First-principles data

DSH predicts that CaP2O4 (I4/mmm) has a calculated E_g^dir of 2.369 eV.
LDA predicts that BeZn3Se4 (P-43m) (-1.5% uniaxial strain parallel to [001]) has a calculated E_g^dir of 1.588 eV.
r2SCAN predicts that ordered Pb2SnS1.5Se1.5 (Cm) (biaxially strained by -1% in the (100) plane) has a calculated E_g^dir of 0.552 eV.
LMBJ gives ordered HgGa0.5Al0.5Cl2 (Cm) a calculated E_g^dir of 1.322 eV.
N12 predicts that Ba8Te3SeH8 (C2/m) has a calculated E_g^dir of 1.646 eV.
r2SCAN+D3(BJ) predicts that CAsF5N2OS2 (P21/c) has a calculated E_g^dir of 3.017 eV.
CAM-B3LYP gives OsC4O4 (Ibam) a calculated E_g^dir of 5.998 eV.
HSE06 gives Pb5SnS6 (P2/m) (at a pressure of 1.5 GPa) a calculated E_g^dir of 0.389 eV.
HSE06 predicts that In3Al3P2As4 (P3m1) (-0.75% biaxial strain in the (0001) plane) has a calculated E_g^dir of 1.384 eV, a harmonic mean of the directional hole effective masses of 0.232 mₑ, a total energy per atom referenced to zero strain of 1.327 meV atom⁻¹ and an average in-plane normal stress (+ tensile, − compressive) of -1.144 GPa.
HSE06+D3(BJ) gives ordered Ga0.75Al0.25Se0.75S0.25 (P3m1) a calculated E_g^dir of 2.191 eV and a 50th-percentile optical transition energy of 6.024 eV.
r2SCAN+D3(BJ) gives C16H8Se3 (P212121) a calculated E_g^dir of 2.910 eV.
LDA predicts that Cs6OSe2 (P-3m1) has a calculated E_g^dir of 1.653 eV.
GLLB-SC predicts that SrBi2O4 (C2/m) (biaxially strained by -3% in the (100) plane) has a calculated E_g^dir of 5.010 eV.
HSE06 predicts that M'-LuTaO4 (P2/c) has a calculated E_g^dir of 6.025 eV and a 50th-percentile optical transition energy of 10.64 eV.
revPBE0 gives ordered TlGaS1.5Te0.5 (Pm) a calculated E_g^dir of 1.660 eV.
PBEsol predicts that TlCaSbBr6 (P312) has a calculated E_g^dir of 2.734 eV.
HSE06 predicts that okayamalite (Ca2B2SiO7) has a calculated E_g^dir of 7.840 eV.
r2SCAN predicts that Cs2TiClBr5 (I4mm) has a calculated E_g^dir of 1.847 eV.
DD-RSH-CAM gives Sc2Si4O11 (P-1) a calculated E_g^dir of 8.606 eV.
PBEsol predicts that SrCa4MgO6 (C2/m) has a calculated E_g^dir of 3.945 eV.
In experiments on Cu2GeS3 (Cc) at ambient pressure, the band gap is 1.65 eV (powder, 295 K, quantum-efficiency edge). r2SCAN-L predicts that Cu2GeS3 (Imm2) (at 10 GPa) (remark: doubtful: the gap is so narrow that the bands may be crossed or inverted) has a calculated E_g^dir of 0.211 eV.
HSE06+D3 gives C2F6Zn (P21/c) (at 2 GPa) a calculated E_g^dir of 6.577 eV.
HSE06 gives CdZrN2 (P3m1) a calculated E_g^dir of 2.405 eV, a harmonic mean of the directional hole effective masses of 0.454 mₑ, a Hill shear modulus of 65.64 GPa, a VRH-averaged elastic modulus E of 175.4 GPa, an elastic stiffness constant C11 of 325.2 GPa and an elastic stiffness constant C12 of 120.8 GPa.
HSE06 gives La4GeZrO10 (Amm2) a calculated E_g^dir of 4.835 eV and a 50th-percentile optical transition energy of 10.21 eV.
DSH predicts that Na2MgSiS4 (I-42m) (at the lattice parameters of Na2MgGeS4) has a calculated E_g^dir of 5.263 eV.
HSEsol gives AlBN2 (Aem2) a calculated E_g^dir of 4.474 eV.
Measurements on unstrained MgSiP2 (chalcopyrite, I-42d) find a band gap of 2.34 eV (UV-vis-NIR transmittance). WC predicts that chalcopyrite MgSiP2 (+1% uniaxial strain parallel to [100]) has a calculated E_g^dir of 1.172 eV.
In the lab, MoSe2 (P63/mmc) at ambient pressure shows a smallest direct gap of 1.42 eV (bulk). GFN1-xTB (tight binding) predicts that MoSe2 (P-6m2) (at 0.5 GPa) (remark: doubtful: it relaxed to a cell whose proportions differ from the given one's by over 8%) has a calculated E_g^dir of 1.242 eV.
HSE06 predicts that MgAl2GeO6 (R3) (on the lattice of MgAl2SnO6) has a calculated E_g^dir of 5.713 eV and a harmonic mean of the directional hole effective masses of 2.094 mₑ.
r2SCANh predicts that ZnHg2Te3 (Cmc21) (at the lattice parameters of CdHg2Te3) has a calculated E_g^dir of 0.459 eV.
evGW@r2SCAN predicts that Rb2CaBr4 (I4/mmm) has a calculated E_g^dir of 7.686 eV.
r2SCAN gives MgSc2Se2S2 (C2) a calculated E_g^dir of 2.597 eV.